{"formula": "SrFe₂As₂ (strontium iron arsenide)", "sg": "I4/mmm", "xc": "PBEsol", "mean atomic volume [A^3/atom]": 17.3, "experimental value": "volume 19.04 Å³/atom (diffraction)"}
{"formula": "Mn5Si3-type Zr₅Si₃", "xc": "PET-MAD (a learned potential that was trained on r2SCAN), at its own relaxed structure and not DFT's", "mean atomic volume [A^3/atom]": 19.4, "experimental value": "volume 18.71 Å³/atom (diffraction)"}
{"formula": "CuSe₃Br", "sg": "Pmna", "xc": "PBEsol, at 300 K with vibrations, on the crystal relaxed again in that", "mean atomic volume [A^3/atom]": 25.2, "experimental value": "volume 24.80 Å³/atom (diffraction)"}
{"formula": "rhombohedral cesium triiodogermanate", "xc": "r2SCANh", "mean atomic volume [A^3/atom]": 44.7, "experimental value": "volume 42.79 Å³/atom (293 K, diffraction)"}
{"formula": "rhombohedral elemental bismuth", "xc": "rVV10", "mean atomic volume [A^3/atom]": 37.4, "experimental value": "volume 35.38 Å³/atom (diffraction)"}
{"formula": "defect chalcopyrite cadmium gallium sulfide", "xc": "HSEsol", "mean atomic volume [A^3/atom]": 22.2, "experimental value": "volume 22.37 Å³/atom (diffraction)"}
{"formula": "α-tristrontium phosphate", "xc": "r2SCAN0", "mean atomic volume [A^3/atom]": 12.6, "experimental value": "volume 12.76 Å³/atom (300 K, diffraction)"}
{"formula": "LaCoGe₃", "sg": "I4mm", "xc": "rVV10", "mean atomic volume [A^3/atom]": 19.5, "experimental value": "volume 18.67 Å³/atom (diffraction)"}
{"formula": "rhombohedral perovskite cesium tribromogermanate", "xc": "r2SCAN-L", "mean atomic volume [A^3/atom]": 36.4}
{"formula": "SmRh₂", "sg": "Fd3̄m", "xc": "r2SCANh", "mean atomic volume [A^3/atom]": 17.8, "experimental value": "volume 17.86 Å³/atom (diffraction)"}
{"formula": "monoclinic copper monoxide", "xc": "PBE", "mean atomic volume [A^3/atom]": 11.2, "experimental value": "volume 10.13 Å³/atom (diffraction)"}
{"formula": "FeSi-type OsSi", "sg": "P213", "xc": "HSE06", "mean atomic volume [A^3/atom]": 13.3, "experimental value": "volume 13.22 Å³/atom (diffraction)"}